When Mg substituting for Na (site 1 of 3) in Na4Cl3Br (Immm) (under -0.75% of biaxial strain in the (100) plane, 25% Mg) is calculated with HSE06 hybrid DFT, the calculated largest energy gap near the Fermi level is 4.202 eV and the calculated ε(lowest unoccupied) − ε(highest occupied) is 0.000 eV.

We ran DFT (PBEsol) on rhombohedral ScZnAlO$_4$(11-20) surface (R3m, #160) (6.5 Å thick film) and found that its CBM depth below vacuum is 2.80 eV.

When anatase HfO$_2$(001) surface (I4$_1$/amd, #141) (10.6 Å thick film) is calculated with PW91, the VBM depth below vacuum is 5.95 eV.

We ran DFT (PBE) on Zn on the Cu site (Zn$_{\mathrm{Cu}}$) in hexagonal CaCuP (P6$_3$/mmc, #194) (1 in every 8 substituted) and found that its cell length a is 4.030 Å, its c is 8.062 Å, its avg. dopant–NN distance (3 neighbors) is 2.361 Å and its relative change in volume per atom is 1.131 %.

When a neutral S-on-B antisite (3-fold site) in a sheet of B6C3SeS2 (36-atom cell) is calculated with DFT (PBEsol) (remark: doubtful: the moment doesn't fit the electron count, so bands are partly filled on this k-mesh), the total spin moment m$_s$ of the cell is 0.556 μ_B and the largest local magnetic moment (spin contribution) is 0.018 μ_B.

When a neutral Ti interstitial (Ti$_{\mathrm{i}}$) in orthorhombic TiP$_2$S$_6$ (Fdd2, #43) (36-site supercell) is calculated with DFT (PBEsol) (remark: doubtful: the moment doesn't fit the electron count, so bands are partly filled on this k-mesh), the total spin moment m$_s$ of the cell is 2.545 μ_B and the largest local magnetic moment (spin contribution) is 1.090 μ_B.

When Sn2GeSeTe2 (P3m1) is calculated with DFT (PBEsol), the incompressibility is 43 GPa.

We ran PW91 on Cd on the Pb site (Cd$_{\mathrm{Pb}}$) (next to 13 Li and 1 Pb) in orthorhombic Li$_7$Pb$_2$ (Cmmm, #65) (1 in every 8 substituted) (remark: doubtful) and found that its energy of substitution is 0.49 eV.

We ran SCAN on monoclinic AlTaO$_4$(001) surface (P2/c, #13) (4.9 Å thick film) and found that its CBM depth below vacuum is 3.96 eV.

When N on the C site (N$_{\mathrm{C}}$) (site 4 of 8) in trigonal Mo$_3$Si$_5$C$_8$ (P3m1, #156) (12.5% N-doped) is calculated with r2SCAN meta-GGA, the cell length a is 3.060 Å, the c is 21.95 Å, the avg. dopant–NN distance (4 neighbors) is 1.942 Å and the relative change in volume per atom is -1.708 %.

We ran DFT-LDA on P on the S site (P$_{\mathrm{S}}$) (site 1 of 6) in trigonal Cd$_5$HgS$_6$ (P3m1, #156) (1 in every 18 substituted) (remark: doubtful: it includes the strain energy of another functional's geometry) and found that its energy of substitution is 2.47 eV.

We ran DFT (PBEsol) on monoclinic SnGeSi$_6$ (Cm, #8) and found that its isotropic aggregate V$_S$ is 3.930 km s⁻¹ and its Debye temperature from elastic constants is 463.9 K.

When monoclinic Sc$_5$AlN$_6$(100) surface (C2/m, #12) (19.9 Å thick film) is calculated with DFT (PBE), the CBM depth below vacuum is 3.33 eV.

We ran DFT (PBE) on InP(110) surface (22.9 Å thick film) and found that its VBM depth below vacuum is 5.16 eV. Measurements on it find an ionisation energy of 5.85 eV ((110) face, photoemission).

When orthorhombic TaNb$_2$C$_3$ (Immm, #71) is calculated with DFT (PBEsol), the formation energy from the elements is -0.66 eV per atom.

We ran DFT (PBEsol) on monoclinic NiAg$_2$Cu$_3$(100) surface (C2/m, #12) (11.9 Å thick film) and found that its E$_{vac}$ − E$_F$ is 4.52 eV.

We ran r2SCAN meta-GGA on monoclinic WGeSn(100) surface (C2/m, #12) (17.3 Å thick film) and found that its average DOS within approximately ±0.2 eV of the Fermi level is 0.490 states/eV per atom.

We ran MACE-MPA-0 (machine-learned potential) on triclinic SrCdAs$_2$O$_7$ (P-1, #2) and found that its volume is 14.5 Å^3/atom.

When a neutral W-on-Nb antisite defect (W$_{\mathrm{Nb}}$) in orthorhombic W$_2$Nb$_2$AsP$_3$ (Fmm2, #42) (24-site supercell) is calculated with r2SCAN+SOC, the average DOS within approximately ±0.4 eV of the Fermi level is 0.397 states/eV per atom.

When Sn on the Bi site (Sn$_{\mathrm{Bi}}$) (site 1 of 2) in rhombohedral Bi$_2$GaAlO$_6$ (R3, #146) (1 in every 8 substituted) is calculated with DFT-LDA, the total spin moment m$_s$ of the cell is 1 μ_B and the largest local magnetic moment (spin contribution) is 0.157 μ_B.

When hexagonal Ga$_2$TeSe (P-6m2, #187) is calculated with r2SCAN+D3(BJ), the calculated band gap is 0.63 eV. In the lab, GaTe0.5Se0.5 (alloy, monoclinic, C2/m) shows a band gap of 1.8 eV (nanostructure, photoluminescence).

When a neutral Mn-on-Zn antisite defect (Mn$_{\mathrm{Zn}}$) in tetragonal MnZnTe$_2$ (P-4m2, #115) (supercell size: 32 atoms, reference: pure elements) is calculated with PET-OMat-S+D3(BJ) (machine-learned potential), the formation energy is 0.82 eV.

We ran DFT-LDA on a two-dimensional (2D) nanosheet of alpha-SnO (1L) and found that its VBM depth below vacuum is 5.46 eV. As measured, SnO (P4/nmm) has an ionisation energy of 4.65 eV (film, p-type, measured in air, photoelectron spectroscopy in air).

When Pd substituting for Au in hcp Au (P63/mmc) (1 in 36) is calculated with DFT (PBEsol), the average DOS within approximately ±0.4 eV of the Fermi level is 0.321 states/eV per atom.

When Zn8S6SeTe (Cm) is calculated with DFT (PBEsol), the average bond length from Zn to its 4 closest atoms is 2.377 Å.

When monoclinic Y$_2$GaAlN$_4$(010) surface (Cm, #8) (5.2 Å thick film) is calculated with DFT (PBEsol), the calculated band gap is 1.19 eV.

When S on the As site (S$_{\mathrm{As}}$) in rhombohedral ScAlAs$_2$ (R-3m, #166) (7.14% S-doped) is calculated with DFT (PBE), the cell length a is 3.794 Å, the c is 18.89 Å, the avg. dopant–NN distance (6 neighbors) is 2.737 Å and the relative change in volume per atom is -0.376 %.

When hexagonal TaAs (P6$_3$/mmc, #194) is calculated with DFT (PBE), the average DOS within approximately ±0.4 eV of the Fermi level is 0.326 states/eV per atom.

We ran r2SCAN meta-GGA on the (100) surface of Hf3Ge2 (P4/mbm) (7.1 Å film) and found that its E$_{vac}$ − E$_F$ is 3.91 eV.

When wurtzite GaSb(11-20) surface (P6$_3$mc, #186) (4.3 Å thick film) is calculated with PBE+D3(BJ), the VBM depth below vacuum is 4.88 eV. When GaSb (F-43m) is measured, the ionisation energy is 4.91 eV.

We ran DFT (PBEsol) on monoclinic IrRh$_2$Al$_3$(001) surface (C2/m, #12) (12.6 Å thick film) and found that its surface energy γ is 2.02 J/m2.

We ran PET-MAD-S 1.6 (machine-learned potential) on Sb3GaSe4Te2 (Cm) (remark: doubtful: it includes the strain energy of another functional's geometry) and found that its formation energy from the elements is -0.26 eV per atom.